orthorhombic plumbous oxide, +1% biaxial strain in the (100) plane, other dimensions held by DFT (LDA) → lowest ω$_{opt}$(Γ) (< 0 if imaginary) 27.77 cm-1
scheelite-type CaMoO4 (I41/a), +3% uniaxial strain along [110], other dimensions held by DFT (r2SCAN) → calculated direct band gap 3.788 eV [observed: unstrained CaMoO4 (I41/a): band gap 3.87 eV (powder, optical band gap)]
trigonal caesium hexafluorozirconate (Cs$_2$ZrF$_6$) (P$\bar{3}$m1, no. 164) by DFT (PBEsol) → V/N 19.4 A^3/atom [observed: volume 19.81 Å³/atom (diffraction)]
monoclinic Li$_2$MgSnSe$_4$ (P2/m, no. 10) by DFT (r2SCAN) → Sn-site bond length averaged over the 6 nearest neighbours 2.716 Å
rhombohedral Al$_5$P$_2$AsSb$_2$ (R3m, no. 160), -3% biaxial strain in the (0001) plane, other dimensions held by HISS+SOC → calculated energy gap 0.49 eV
orthorhombic HgBe$_3$S$_2$Se$_2$ (Pmm2, no. 25), -1.6% biaxial strain in the (001) plane by HISS → calculated direct band gap 2.760 eV
tetragonal Zr$_4$CN$_3$ (I4/mmm, no. 139) by r²SCAN+rVV10+SOC → calculated energy gap 0.00 eV
Ag2Ga2SSe3 (C2) by hybrid DFT (HSE06) → cell length a 12.35 Å, lattice constant b 6.003 Å, c-axis length 5.923 Å, D$_{calc}$ 5.347 g cm⁻³, average nearest-neighbor distance ⟨d$_{NN}$⟩ 2.412 Å, conventional unit cell angle β 118.0 degrees
rhombohedral NaYSeTe (R3m, no. 160), on the lattice of NaBiSeTe by rSCAN → calculated energy gap 1.77 eV
tetragonal HfFeGa$_5$ (P4/mmm, no. 123) by hybrid DFT (HSE06) → elastic constant C$_{33}$ 205.5 GPa, elastic constant C$_{44}$ 65.87 GPa, ν$_H$ 0.268, longitudinal sound velocity v$_l$ (polycrystalline) 4.925 km s⁻¹, transverse wave speed c$_T$ in a polycrystalline solid 2.774 km s⁻¹, θ$_D$ from elastic constants 366.2 K
trigonal Mg$_2$STe (P3m1, no. 156), +2.25% biaxial strain in the (0001) plane by hybrid DFT (HSE06) → calculated energy gap 2.47 eV
rhombohedral HgGa$_2$Se$_2$ (R$\bar{3}$m, no. 166) by DFT (LDA) → calculated direct band gap 0.896 eV